Crystal; Symmetry; System; Theory; Remark; Result; expt.
Ni3TeO6; R3; -; SCAN; -; maximum site-projected spin moment 1.664 μ_B; ordered moment = 1.93 μB (for Ni, 1.5 K, neutron powder diffraction)
CoNi3O6; Pm; -; r²SCAN; -; maximum site-projected spin moment 2.070 μ_B; -
InGa2AlO6; Cm; ε_biax = +1.5% in the (001) plane, all other strains zero; PBEsol; -; "strain energy per atom 5.349 meV per atom; avg. in-plane stress (+ = tension) 5.292 GPa"; -
BaSrHfPbO6; F-43m; -; SevenNet-l3i5 (machine-learned potential); -; lowest q = 0 optical phonon frequency ν_opt (minus sign if imaginary) -141.7 cm⁻¹; -
CaCl2-type VO2; -; -; PBE; -; total magnetic moment per atom 0.3 μ_B/atom; -
ordered Ge2.5Si0.5N4; Pm; -; HSE06@PBE; -; theoretical minimum direct band gap 3.736 eV; -
BaLiTeF; P4/nmm; -; LDA; -; formation energy from the elements -2.5 eV/atom; -
Sn4CuAu3; P-3m1; +1% equibiaxial strain in (0001); PBE+D3; doubtful: it includes the strain energy of another functional's geometry; strain energy per atom 7.807 meV per atom; -
Ru4Pt2NiAl7; P4mm; -1.6% strain applied along the [110] axis; r²SCAN; -; "lattice parameter along the a axis 3.001 Å; c 20.56 Å; crystal density 9.346 g cm⁻³; ⟨dNN⟩ 2.528 Å; d_min(Pt–first shell) 2.593 Å; maximum first-shell Pt–neighbour separation r_max 3.001 Å"; -
In3Ga2P2As3; R3m; -0.5% equibiaxial strain in (0001); r²SCAN; -; "strain energy per atom 0.576 meV per atom; avg. in-plane stress (+ = tension) -0.725 GPa"; -
Ti5NbC3N3; Cm; -2.4% strain applied along the [100] axis; GFN1-xTB (tight binding); -; "strain energy per atom 5.412 meV per atom; applied uniaxial stress (σ > 0 for tension) -8.135 GPa"; -
TiReS2Se2; -; 2D form; WC; -; electronic density of states near the Fermi level (within about 0.2 eV) 0.336 states/eV per atom; -
CsHgBr3; Pm-3m; -3% strain applied along the [111] axis; LAK; -; "strain energy per atom 2.478 meV per atom; applied uniaxial stress (σ > 0 for tension) -0.706 GPa"; -
Li2SmNd; Fm-3m; -; PET-OMat-S (machine-learned potential); -; compression modulus 26 GPa; -
ZrAgSiAs; P4/nmm; -; SevenNet-l3i5 (machine-learned potential); -; "GH 36.47 GPa; VRH-averaged elastic modulus E 98.42 GPa; second-order elastic constant C11 151.2 GPa; second-order elastic constant C12 112.8 GPa; second-order elastic constant C13 77.62 GPa; second-order elastic constant C33 147.8 GPa"; -
cubic diamond (C); -; -3% strain applied along the [001] axis; PBE; without LO-TO splitting; maximum zone-center phonon frequency (no LO-TO splitting) 1337 cm⁻¹; unstrained C (diamond, Fd-3m): highest zone-centre phonon = 1332 cm⁻¹ (single crystal, T2g, Raman)
CaZn3O4; Amm2; -; mBJ; -; hole effective mass mh* harmonically averaged over directions 1.278 m_e; -
Cr3O; P-31c; +1.2% strain applied along the [0001] axis; PBEsol; -; cell volume per atom 10 A^3/atom; -
ScTaO4; P-4m2; -; PBEsol; -; cell volume per atom 10 A^3/atom; -
Nb3ZrCN3; Pm; ε_biax = +2.4% in the (001) plane, all other strains zero; CHGNet 0.3.0 (machine-learned potential); -; "strain energy per atom 19.95 meV per atom; avg. in-plane stress (+ = tension) 11.27 GPa"; -
ordered Ta0.2Nb0.8N; P-6m2; -; r²SCAN; -; formation energy from the elements -1.4 eV/atom; -
ordered Sc0.5In0.5N; P-3m1; -; PBEsol; -; "crystal density 6.565 g cm⁻³; ⟨dNN⟩ 2.272 Å; lattice parameter along the a axis 3.232 Å; c 15.75 Å"; -
monoclinic WO3; P2_1/c; -1.6% strain applied along the [001] axis; PBE; doubtful: the cells may differ in a second way, such as a distortion that only some of them made, so their differences needn't come from the stated change; "hole effective mass mh* harmonically averaged over directions 1.788 m_e; strain energy per atom 0.474 meV per atom; applied uniaxial stress (σ > 0 for tension) -0.988 GPa"; -
RbNbO3; P4mm; lattice parameters set to KNbO3 values; PBE; -; lowest q = 0 optical phonon frequency ν_opt (minus sign if imaginary) -114.0 cm⁻¹; -
ordered Hf0.5Zr0.5O2; P-42_1m; -; r²SCAN; -; theoretical energy band gap 4.3 eV; -
B1 HfN; -; -; PBE; -; "electronic density of states near the Fermi level (within about 0.2 eV) 0.302 states/eV per atom; average band velocity magnitude at EF 10.93 10⁵ m/s"; -
MgIn2Te4; I-4; -; PBEsol; -; theoretical minimum direct band gap 1.103 eV; -
InSc5N6; R32; -; PET-OMat-S (machine-learned potential); -; compression modulus 155 GPa; -
BaPd2Sb2; P4/mmm; ε_biax = +2% in the (001) plane, all other strains zero; PBEsol; -; "⟨dNN⟩ 2.903 Å; d_min(Sb–first shell) 2.728 Å; maximum first-shell Sb–neighbour separation r_max 3.143 Å"; -
NbMoS4; P-3m1; +0.8% equibiaxial strain in (0001); PBE+D3(BJ); -; cell volume per atom 18 A^3/atom; -
Rh4Ni4Zn5C4; Cmmm; -; PBE; -; cell volume per atom 11 A^3/atom; -
BiBr3; P-31m; -; r2SCAN+rVV10; -; effective mass of electrons 0.51 m_e; -